Calculated properties

hexagonal TiPdGe (space group P-62m), -3% biaxial strain in the (0001) plane; DFT-PBEsol; cell length a 6.361 Å; length of lattice vector c 3.823 Å; mass per unit volume 8.438 g cm⁻³; mean nearest-neighbour distance 2.506 Å; shortest center-to-vertex distance in the Ti coordination polyhedron 2.663 Å; first-shell Ti bond distance (max.) 3.009 Å [measured: unstrained TiPdGe (P-62m): a = 6.603, c = 3.7 Å (293 K, diffraction)]
tetragonal LaLuAl2O6 (space group I-42m), at 6 GPa; DFT-PBE (remark: without LO-TO splitting); highest optical phonon frequency at Γ 766 cm-1
Bi3Sb (space group Cm), +2.25% uniaxial strain along [100]; r2SCAN+D4 (remark: doubtful); electronic density of states near the Fermi level (within about 0.2 eV) 0.065 states/eV per atom
monoclinic Sn2GeSiO8 (space group Pm), +1% biaxial strain in the (001) plane; DFT-PBE; first-shell Si bond distance (max.) 1.939 Å; εzz (z normal to the (001) plane) -1.114 %